DFT results

crystal  space group  system  method  remark  result  observed
TiLiTe2  No. 160  -  r2SCAN+rVV10  -  density 5.52 g/cm³; energy above competing phases 44 meV/atom; cohesive energy 3.83 eV/atom  -
LiNd2IrO6  P21/c  -  PBE  4f moments left out  magnetic moment 0.2 μB/atom  -
PtTl2S2  No. 55  -  r2SCAN  -  shear modulus 9 GPa; Young's modulus 26 GPa  -
Mn5ReH3  No. 157  -  PBE  -  volume 8 Å³/atom  -
LiV2F7  C2/c  -  r2SCAN+U  -  formation energy -3.2 eV/atom  -
PbGe7Te8  No. 160  -  r2SCAN+rVV10  -  density 6.42 g/cm³; cohesive energy 3.31 eV/atom  -
CuMgAs  No. 129  -  HSEsol  -  calculated band gap 0.2 eV  -
kieserite (MgSO4·H2O)  -  -  PBE  -  magnetic moment 0.0 μB/atom  -
CsSbF6  No. 160  -  PBE  -  magnetic moment 0.0 μB/atom  -
AuLi2RbSi4  No. 59  -  r2SCAN+rVV10  -  density 3.80 g/cm³; cohesive energy 3.53 eV/atom  -
Cr3O4  No. 71  -  r2SCAN  -  largest atomic moment 2.57 μB; magnetisation 0.00 T; size of the spin polarisation at Fermi level 0.0 %; lead of parallel spins over the best other order -125 meV per magnetic atom  -
KAsO3  I4132  -  HSE06  -  calculated band gap 4.9 eV  -
rutile SnO2  No. 136  -  r2SCAN  -  volume 12 Å³/atom  volume = 11.92 Å³/atom (diffraction)
AgNdTe2  No. 164  -  r2SCAN  -  volume 30 Å³/atom  -
LiBaPt3Ga  Amm2  -  r2SCAN  -  volume 19 Å³/atom  -
RbZn2GaAs3  P42/mmc  -  r2SCAN+rVV10  -  formation energy -0.4 eV/atom  -
KCdAlAs2  I-4m2  -  r2SCAN  -  calculated band gap 0.9 eV  -
Ti3ScS6  No. 148  -  r2SCAN  the magnetic order is undecided  magnetic moment 0.0 μB/atom  -
TaBiBa2N2  No. 11  spin polarisation off  r2SCAN+rVV10  -  formation energy -1.2 eV/atom  -
AlKH4P4O14  No. 2  -  r2SCAN+rVV10  -  volume 11 Å³/atom  -
SnBaSiS4  No. 4  -  HSE06  -  calculated band gap 2.8 eV  -
WSe2  P3m1  -  PBE  -  volume 25 Å³/atom  WSe2 (P63/mmc): volume = 20.15 Å³/atom (diffraction)
In2RhRu  No. 225  spin polarisation off  r2SCAN  -  formation energy -0.3 eV/atom  -
Cr3CN  No. 63  -  r2SCAN  the magnetic order is undecided  largest atomic moment 2.34 μB; magnetisation 0.70 T; size of the spin polarisation at Fermi level 45 %  -